First-principles data

wurtzite AlN with Ca on 16.7% of the cation sites and Ta on 8.33% of the cation sites, stress-free, one quasi-random Al36Ca8Ta4N48 cell, lowest unconstrained path found for polarization reversal in 48 formula units | HSE06 on r²SCAN+rVV10 geometries | calculated band gap (at the transition state): 3.11 eV
perovskite SrTiO3:La,Ga (4 La_Sr + 4 Ga_Ti per 8 f.u.), single SQS, zero stress, space group P1 | LDA (remark: not checked against measurements) | calculated band gap: 2.53 eV
wurtzite GaN with Be on 12.5% of the cation sites and Hf on 12.5% of the cation sites, stress-free, one quasi-random Ga36Be6Hf6N48 cell | PBEsol (remark: the same calculation in HSE06 missed its lab check) | calculated band gap (counting any defect levels): 1.91 eV
a (111) superlattice of perovskite SrTiO3 and CaTiO3, 2 and 2 cation planes in turn, stress-free, space group P1 | HSE06 on r²SCAN+rVV10 geometries (remark: not checked against measurements) | calculated band gap: 3.76 eV
indium-doped TiO2 anatase (2 In in place of titanium and 1 vacant oxygen site in 16 formula units), Pm-symmetry configuration, lowest in energy of those found, stress σ = 0 | HSE06 on r²SCAN+rVV10 geometries (remark: not checked against measurements) | calculated band gap: 3.81 eV
magnesium-doped Hf0.5Zr0.5O2 in the polar Pca2_1 phase, Mg on 9.38% of cation sites with compensating V_O on 4.69% of O sites, no applied stress, one SQS realization with cell contents Zr15Hf14Mg3O61 | LDA (remark: not checked against measurements) | calculated band gap (counting any defect levels): 3.63 eV
180° DW on (110) in tetragonal BaTiO3, in-plane strain η_1 = η_2 = -2.5% (Voigt), polar axis along 3 | HSE06 on r²SCAN+rVV10 geometries (remark: not checked against measurements) | calculated band gap (of a single domain, on the supercell's k-mesh): 3.46 eV | calculated band gap (with the walls, on the supercell's k-mesh): 3.44 eV | valence band edge relative to a single domain's: 0.00 eV | conduction band edge relative to a single domain's: -0.02 eV
HfO2 in the polar orthorhombic Pca2_1 structure with Ce replacing 12.5% of the cations, the dopants filling adjacent (001) cation planes of the polar phase in turn, zero stress, Hf28Ce4O64 supercell, homogeneous polarization switching via the tetragonal phase | HSE06 on r²SCAN+rVV10 geometries | calculated band gap (at the transition state): 3.99 eV
barium-doped ZrO2 in the polar Pca2_1 phase, Ba on 3.12% of cation sites with compensating V_O on 1.56% of O sites, ε = -3% (biaxial), (001) film, Zr31BaO63 SQS supercell, uniform P reversal, oxygen moving across the cation planes via a Pbcm structure | HSE06 on r²SCAN+rVV10 geometries | calculated band gap (at the transition state): 4.99 eV
polar orthorhombic (Pca21) Hf0.5Zr0.5O2 with V on 12.5% of the cation sites and compensating vacancies on 3.12% of the cation sites, stress-free, one quasi-random Zr14Hf13V4O64 cell | r²SCAN+rVV10 (remark: not checked against measurements) | calculated band gap (counting any defect levels): 2.09 eV
wurtzite AlN with Y on 8.33% of the cation sites, with the dopants filling whole columns along c, stress-free, Al44Y4N48 cell, uniform polarization reversal through the layered hexagonal structure | HSE06 on r²SCAN+rVV10 geometries | calculated band gap (at the transition state): 3.92 eV
layered hexagonal (held flat) Al0.67Sc0.33N with B on 16.7% of the cation sites, stress-free, one quasi-random Al24Sc16B8N48 cell | LDA (remark: the same calculation in HSE06 missed its lab check) | calculated band gap (counting any defect levels): 1.11 eV
monoclinic (P21/c) Hf0.5Zr0.5O2 with Ga on 12.5% of the cation sites and compensating vacancies on 3.12% of the O sites, stress-free, one quasi-random Hf14Zr14Ga4O62 cell | HSE06 on r²SCAN+rVV10 geometries (remark: not checked against measurements) | calculated band gap (counting any defect levels): 5.32 eV
perovskite SrTiO3 with 1 Ti replaced by Zr in a supercell of 4 formula units, P1 phase, epitaxially strained in the (001) plane to match SrMoO3 | HSE06 on r²SCAN+rVV10 geometries (remark: not checked against measurements; for one orientation of the dopants) | calculated band gap: 3.90 eV
TiO2 in the rutile structure with Ge occupying 1 of the Ti sites in 8 formula units, Cm phase under (110) epitaxial strain to match RuO2 | HSE06 on r²SCAN+rVV10 geometries (remark: not checked against measurements; for one orientation of the dopants) | calculated band gap: 3.53 eV
Sr2SnO4 (space group P42/ncm) | DD-PBE0 on r²SCAN+rVV10 geometries | calculated band gap: 5.39 eV [experimental value: Sr2SnO4 (Cmce): optical gap 4.6 eV (roughly, at an unstated temperature, by optical absorption)]
Ge-doped monoclinic Hf0.5Zr0.5O2 (P21/c) with 6.25% of cation sites substituted, epitaxially strained to the (001) plane of the polar phase at -1% biaxial strain, in its own lowest-energy orientation, single Hf15Zr15Ge2O64 SQS | r²SCAN (remark: not checked against measurements) | calculated band gap (counting any defect levels): 4.03 eV
wurtzite Al0.75Sc0.25N with B on 8.33% of the cation sites, (0001) film at +2% biaxial strain, one quasi-random Al32Sc12B4N48 cell | HSE06 on r²SCAN+rVV10 geometries (remark: this method missed its lab check) | calculated band gap (counting any defect levels): 3.18 eV
polar orthorhombic (Pca21) ZrO2 with Si on 6.25% of the cation sites, (111) film at -2% biaxial strain, one quasi-random Zr30Si2O64 cell, uniform polarization reversal with oxygen crossing the cation planes, through Pbcm | HSE06 on r²SCAN+rVV10 geometries (remark: the polar phase is strongly distorted) | calculated band gap (at the transition state): 5.38 eV
iron-doped HfO2 in the polar Pca2_1 phase, Fe on 12.5% of cation sites with compensating V_O on 3.12% of O sites, no applied stress, one SQS realization with cell contents Hf28Fe4O62 | HSE06 on r²SCAN+rVV10 geometries (remark: not checked against measurements) | calculated band gap (counting any defect levels): 3.55 eV
Al/Nb co-doped orthorhombic Pbcn Hf0.5Zr0.5O2 with 12.5% Al and 12.5% Nb on the cation sites, no applied stress, one SQS realization with cell contents Hf12Zr12Al4Nb4O64 | HSE06 on r²SCAN+rVV10 geometries (remark: not checked against measurements) | calculated band gap (counting any defect levels): 4.82 eV
P42/nmc-phase Hf0.5Zr0.5O2 whose cation sites are 6.25% Gd and whose O sites are 1.56% vacant, the vacancies compensating the dopant, epitaxially strained to the (111) plane of the polar phase at -3% biaxial strain, in its own lowest-energy orientation, single Hf15Zr15Gd2O63 SQS | HSE06 on r²SCAN+rVV10 geometries (remark: not checked against measurements; the tetragonal cell is distorted, and is tetragonal only on average; 4f levels left out) | calculated band gap (counting any defect levels): 5.72 eV
Hf0.5Zr0.5O2 in the orthorhombic Pbcn structure with 6.25% Ce substitution on the cation sublattice, epitaxially strained to the (001) plane of the polar phase at -2% biaxial strain, in its own lowest-energy orientation, single Hf15Zr15Ce2O64 SQS | HSE06 on r²SCAN+rVV10 geometries (remark: not checked against measurements) | calculated band gap (counting any defect levels): 4.20 eV
polar orthorhombic (Pca21) Hf0.5Zr0.5O2 with Gd on 6.25% of the cation sites, Si on 3.12% of the cation sites and compensating vacancies on 1.56% of the O sites, stress-free, one quasi-random Zr15Hf14Gd2SiO63 cell, uniform polarization reversal through the tetragonal structure | HSE06 on r²SCAN+rVV10 geometries (remark: 4f levels left out) | calculated band gap (at the transition state): 5.15 eV
rocksalt AlN co-doped with 8.33% Mg on the cation sublattice and 8.33% O on the anion sublattice, no applied stress, one SQS realization with cell contents Al44Mg4N44O4 | LDA (remark: the same calculation in HSE06 missed its lab check) | calculated band gap (counting any defect levels): 4.53 eV
periodic (100) heterostructure of rutile-structured TiO2 and HfO2, 1 + 3 cation layers per period, relaxed at zero stress, P2 | LDA (remark: not checked against measurements) | calculated band gap: 2.91 eV
ZrO2, tetragonal, S.G. P42/nmc, 6.25% of cation sites occupied by Ge, no applied stress, one SQS realization with cell contents Zr30Ge2O64 | HSE06 (remark: not checked against measurements) | calculated band gap (counting any defect levels): 5.82 eV
wurtzite GaN doped with 8.33% B on the cation sites, no applied stress, one SQS realization with cell contents Ga44B4N48 | HSE06 (remark: this method missed its lab check) | calculated band gap (counting any defect levels): 3.46 eV
monoclinic (P21/c) ZrO2 with Si on 12.5% of the cation sites, with the dopants clustered on neighbouring sites, stress-free, Zr28Si4O64 cell | HSE06 (remark: not checked against measurements) | calculated band gap (counting any defect levels): 5.14 eV
calcium-doped ZrO2 in the polar Pca2_1 phase, Ca on 3.12% of cation sites with compensating V_O on 1.56% of O sites, biaxially strained (+1%) (111) film, single Zr31CaO63 SQS, coherent polarization reversal through the tetragonal structure | HSE06 on r²SCAN+rVV10 geometries | calculated band gap (at the transition state): 5.38 eV
TiO2 in the rutile structure with Sn occupying 1 of the Ti sites in 8 formula units, Cm phase under (110) epitaxial strain to match MoO2 | HSE06 on r²SCAN+rVV10 geometries (remark: not checked against measurements) | calculated band gap: 3.72 eV
AlN in the NaCl (B1) structure containing 33.3% zinc and 16.7% vanadium on the metal sites, no applied stress, one SQS realization with cell contents Al24Zn16V8N48 | HSE06 on r²SCAN+rVV10 geometries (remark: this method missed its lab check) | calculated band gap (counting any defect levels): 1.33 eV